First-principles data

GaAl2As3 (P3m1), (11-20) surface, 4.0 Å film / r²SCAN+D4 / electron affinity: 3.66 eV
L10 GaTi / PBEsol / volume: 15.1 Å³ per atom
FeCl2 (R-3m), sheet, 1 layer / PBE / net magnetic moment: 1.33 μB per atom
3R-molybdenum(IV) selenide (#160), atomically thin sheet, 1-layer slab / rVV10 / computed band gap: 1.40 eV [expt.: MoSe2 (R3m): optical gap 1.54 eV (nanostructure, 1 layer, photoluminescence)]